[revTPSS] Ag4WO4 (I4/mmm, no. 139), (110) surface plane, 9.9 Å film: calculated direct gap Eg,dir = 1.059 eV
[HSE] ScCu2GaO4 (P-3m1): calculated direct gap Eg,dir = 3.657 eV
[rSCAN] ordered Sn0.25Si0.75 (Fmm2, no. 42), (010) surface plane, 9.6 Å film, hydrogen-capped: calculated direct gap Eg,dir = 1.156 eV
[HSE06@PBE] In2GaP3 (Imm2, no. 44): calculated direct gap Eg,dir = 1.627 eV
[HSE] niobium mononitride (I4_1md, no. 109): calculated direct gap Eg,dir = 1.208 eV
[HSE06@PBE] Sb2SSeTe (R3m, no. 160), 2D sheet, 1 layer: calculated direct gap Eg,dir = 1.402 eV
[PBE0@PBE] ordered Si0.5Ge0.5 (R-3m, no. 166), (0001) surface plane, 12.9 Å film, hydrogen-capped: calculated direct gap Eg,dir = 2.297 eV
[PBEsol0] anhydrite II (calcium sulphate), (001) surface plane, 10.5 Å film: calculated direct gap Eg,dir = 8.597 eV
[GGA-PBE] K4NaCl5 (R-3m), (11-20) surface, 6.6 Å film: calculated direct gap Eg,dir = 4.068 eV
[HSE] Ge2BiSbTe5 (Cm), (010) surface, 9.2 Å film (remark: doubtful: the step to a band edge, which was taken from another method's bands, may not hold here): calculated direct gap Eg,dir = 0.290 eV
[PBE0@PBE] Sb2SeTe2 (Cm, no. 8): calculated direct gap Eg,dir = 0.755 eV [experimental value: Sb2SeTe2 (alloy, R-3m): band gap = 0.42 eV (98 K, FTIR)]
[HSE] aluminium nitride, (110) surface slab, about 11 Å thick, with B for the outermost Al: calculated direct gap Eg,dir = 2.684 eV
[HSE] silver(I) chloride, (110) surface slab, about 10 Å thick: calculated direct gap Eg,dir = 2.488 eV
[HSE] ordered Ge0.75Si0.25 (P3m1, no. 156), (11-20) surface plane, 11.8 Å film, hydrogen-capped: calculated direct gap Eg,dir = 1.797 eV
[r2SCAN+rVV10] ordered W0.5Mo0.5Se2 (Pmmn, no. 59), 2D sheet, 1 layer: calculated direct gap Eg,dir = 1.654 eV [experimental value: bulk W0.5Mo0.5Se2 (alloy, P63/mmc): smallest direct gap = 1.56 eV (optical absorption at room temperature)]
[B3LYP] 2H-tin(IV) sulfide (P-3m1, no. 164): calculated direct gap Eg,dir = 2.910 eV [experimental value: smallest direct gap = 2.88 eV (optical measurement)]
[GGA-PBEsol] M'-yttrium orthotantalate, (010) surface plane, 5.4 Å film: calculated direct gap Eg,dir = 4.655 eV [experimental value: bulk YTaO4 (C2/c): band gap = 5.0 eV (transmittance)]
[GGA-PBE] ordered W0.5Mo0.5O3 (Amm2, no. 38) (remark: doubtful: the gap is so narrow that the bands may be crossed or inverted): calculated direct gap Eg,dir = 0.931 eV
[r²SCAN] PbZrS2F2 (P4mm, no. 99): calculated direct gap Eg,dir = 1.991 eV
[GGA-PBEsol] wurtzite gallium(III) antimonide (P6_3mc, no. 186), (10-10) surface plane, 14.9 Å film: calculated direct gap Eg,dir = 0.558 eV [experimental value: GaSb (P63mc): band gap = 0.84 eV (nanostructure, monochromated valence EELS onset)]
[GGA-PBE] LiCuBr2 (Pmn21), (100) surface, 6.0 Å film: calculated direct gap Eg,dir = 2.448 eV
[GGA-PBE] ordered Zr0.5Ti0.5O2 (Pc, no. 7), (010) surface plane, 15.0 Å film: calculated direct gap Eg,dir = 2.858 eV [experimental value: bulk Zr0.5Ti0.5O2 (alloy, Pbcn): band gap = 3.65 eV (diffuse reflectance at room temperature)]
[HSE06@PBE] zinc(II) selenide, (110) surface slab, about 10 Å thick, with O for the outermost Se: calculated direct gap Eg,dir = 1.371 eV
[HSE06@PBE] CaPb3I8 (P-3m1, no. 164): calculated direct gap Eg,dir = 3.405 eV